TaOs2Al (Fm-3m) (on the lattice of VOs2Al) was studied in GGA-PBEsol, where its lowest optical phonon at the zone centre (negative if imaginary) equals 200.8 cm⁻¹.
AgAl (P-6m2) (+0.8% biaxial strain in the (0001) plane) was studied in r2SCAN+D3(BJ), where its density of states within about 0.2 eV of the Fermi level equals 0.220 states/eV per atom, its mean Fermi velocity equals 10.07 10⁵ m/s, its energy relative to the unstrained cell equals 0.985 meV/atom and its mean in-plane stress, positive in tension equals 1.586 GPa.
D022 TaAl3 (under uniaxial strain of -2% in the [110] direction) was studied in PET-OMat-S (machine-learned potential), where its energy relative to the unstrained cell equals 5.663 meV/atom and its uniaxial stress, positive in tension equals -5.809 GPa.
Ti2CoNiGe2 (Pmn21) (under biaxial strain of +2.4% in the (001) plane, other dimensions fixed) was studied in PET-OMat-S (machine-learned potential), where its energy relative to the unstrained cell equals 15.26 meV/atom and its mean in-plane stress, positive in tension equals 6.944 GPa.
GaVGe2 (P3m1) was studied in PET-OMat-S (machine-learned potential) (remark: without LO-TO splitting), where its highest zone-center phonon equals 241 cm⁻¹.
SiGe (R3m) (+1% biaxial strain in the (0001) plane, other dimensions held) was studied in PET-MAD-S 1.6 (machine-learned potential) (remark: without LO-TO splitting), where its highest zone-center phonon equals 450 cm⁻¹. In the lab, Si0.5Ge0.5 (diamond-type random alloy, Fd-3m) shows a highest zone-centre phonon of 490 cm⁻¹ (film, 300 K, Raman scattering).
Cd2ZnS2Se (I-4m2) was studied in LDA (VWN), where its calculated band gap equals 0.81 eV.
BiNbSe4 (P2/m) (+3% (100) biaxial strain) was studied in PBE+D3(BJ), where its volume equals 25.8 Å³ per atom.